mu-Co<sub>7</sub>Mo<sub>6</sub>, ε<sub>biax</sub> = +1.6% in the (0001) plane by GGA-PBEsol → mean atomic volume 12.5 Å^3/atom; vs measured: unstrained Co7Mo6 (R-3m): volume 12.90 Å³/atom (diffraction)